First-principles data

compound, space group, system, theory, calculated smallest direct gap [eV], measured
MgN₂Sn, P3m1, -, HSE06, 0.740, "MgN2Sn (alloy, Fm-3m): band gap 2.3 eV"
AlF₆Sb, R3̄, in the IrAlF₆ lattice, SCAN+rVV10, 4.603, -
cubic double perovskite AlNbO₆Sr₂, -, uniaxial [110] strain of +1.6%, AM05, 2.935, -
CaHMgP, P4/nmm, -, LDA+SOC, 1.421, -